DFT results

[PET-OMat-S (machine-learned potential)] Sn3C9Si4 [P3m1]: volume per atom = 12.0 Å³ per atom
[SevenNet-0 (machine-learned potential)] Ni4Mg3Si3 [Pm]: volume per atom = 14.2 Å³ per atom
[PBE+D3(BJ)] LaBi2 [Cmce]: volume per atom = 32.5 Å³ per atom
[GGA-PBE] Al8CuIr2Ni [C222]: volume per atom = 15.3 Å³ per atom
[PET-OMAD-S (machine-learned potential)] hexagonal niobium diboride: volume per atom = 9.1 Å³ per atom
[GGA-PBEsol] ZrWMo4N6 [P3m1]: volume per atom = 10.2 Å³ per atom
[r2SCAN+rVV10] BMg [P6_3/mmc]: volume per atom = 13.1 Å³ per atom
[rSCAN] ClCs2F [P4/mbm]: volume per atom = 32.0 Å³ per atom
[PW91] AsCl2CsSr2 [P-6m2]: volume per atom = 35.0 Å³ per atom
[PET-OMAD-S+D3(BJ) (machine-learned potential)] beta-silicon nitride, biaxial ε_∥ = +3%, (11-20) plane: volume per atom = 10.7 Å³ per atom [expt.: unstrained Si3N4 (P63/m): volume = 10.39 Å³/atom (200 K, diffraction)]
[PET-OMat-S (machine-learned potential)] C3NbSi2 [I-4m2]: volume per atom = 11.8 Å³ per atom
[PET-OMAD-S (machine-learned potential)] Al3GaN6Sc2 [C2/m], C2/m atomic arrangement with 57% mixed pairs: volume per atom = 9.6 Å³ per atom